Calculated properties

We ran optB86b-vdW on rutile zinc(II) fluoride (P4_2/mnm) and found that its bulk modulus B0 is 107 GPa. As measured, it has a bulk modulus of 110.54 GPa (rutile, 298 K, adiabatic, Hill average of single-crystal constants, ultrasonic pulse). When hexagonal close-packed elemental ruthenium is calculated with B3LYP, the bulk modulus B0 is 320 GPa. In experiments on Ru (P63/mmc), the bulk modulus is 320.8 GPa (300 K). We ran optB88-vdW on monoclinic CuF2 (P21/c) and found that its volume per atom is 11.8 Å³ per atom. As measured, it has a volume of 11.45 Å³/atom (diffraction). When NiNb2O6 (Pbcn) is calculated with BEEF-vdW, the formation energy per atom is -2.24 eV/atom. When kagome iron monogermanide is calculated with r²SCAN, the atomisation energy per atom is 4.26 eV/atom. When cubic BaZrO3 (Pm-3m) is calculated with PBE0, the rigidity modulus μ of the isotropic aggregate is 102 GPa, the orientation-averaged Young's modulus is 254 GPa, the Poisson's ratio of a randomly oriented polycrystal is 0.244, the elastic modulus C11 is 322 GPa, the elastic modulus C12 is 87.7 GPa and the elastic modulus C13 is 87.7 GPa. In the lab, BaZrO3 (Pm-3m) shows a shear modulus of 103 GPa, a Young's modulus of 240.5 GPa (polycrystal, 96% dense, 298 K) and a Poisson's ratio of 0.31. We ran PBEsol with its own U and V on Cu4O3 (I41/amd) (on the r2SCAN structure) and found that its local spin moment on Cu is 0.67 μ_B. As measured, it has an ordered moment of 0.46 μB (for Cu, on Cu²⁺, the only magnetic site, by neutron diffraction, on a natural single crystal). We ran CAM-B3LYP on Tl4Ta2S11 (P-1) (on the r2SCAN+rVV10 structure) and found that its calculated lowest direct bandgap is 4.90 eV. When FeB-type lanthanum monosilicide (Pnma) is calculated with B3LYP, the volume per atom is 26.7 Å³ per atom. As measured, LaSi (Pnma) has a volume of 25.16 Å³/atom (diffraction). We ran optB88-vdW on HoRh (Pm-3m) and found that its unit-cell parameter a is 3.396 Å. In the lab, HoRh (Pm-3m) shows a = 3.387 Å (CsCl type). We ran SCAN on Bi2MnTe4 (R-3m) and found that its rigidity modulus μ of the isotropic aggregate is 15.3 GPa, its orientation-averaged Young's modulus is 38.0 GPa, its Poisson's ratio of a randomly oriented polycrystal is 0.242, its elastic modulus C11 is 63.4 GPa, its elastic modulus C12 is 21.0 GPa and its elastic modulus C13 is 13.8 GPa. We ran r2SCAN+D3 on scheelite-type strontium molybdate(VI) and found that its calculated lowest direct bandgap is 4.16 eV. We ran rev-vdW-DF2 on demicheleite-(Br) (bismuth thiobromide) (Pnma) and found that its volume per atom is 27.4 Å³ per atom. As measured, it has a volume of 26.00 Å³/atom (diffraction). We ran B3LYP on tetragonal CsAuCl3 perovskite (I4/mmm) (on the r2SCAN+rVV10 structure) and found that its calculated lowest direct bandgap is 1.35 eV. When Re4Si7 (Cm) (on the HSE06 structure) is calculated with r2SCAN with spin-orbit coupling, the calculated bandgap energy is 0.00 eV. When ReSi1.75 (alloy, triclinic, P1) is measured, the band gap is 0.12 eV (298 K, indirect, optical measurements). We ran AM05 on hexagonal tungsten monocarbide and found that its bulk modulus B0 is 415 GPa. As measured, it has a bulk modulus of 384 GPa (WC type).